With rSCAN, we obtain for tetragonal SrSnO3 (space group I4/mcm) (-3% biaxial strain in the (100) plane) a calculated bandgap energy of 2.8 eV. Measurements on unstrained SrSnO3 (Pnma) find a band gap of 4.1 eV.
Calculations on SnHfSi2O8 (space group No. 6) with HSE06@PBE yield a calculated bandgap energy of 4.3 eV.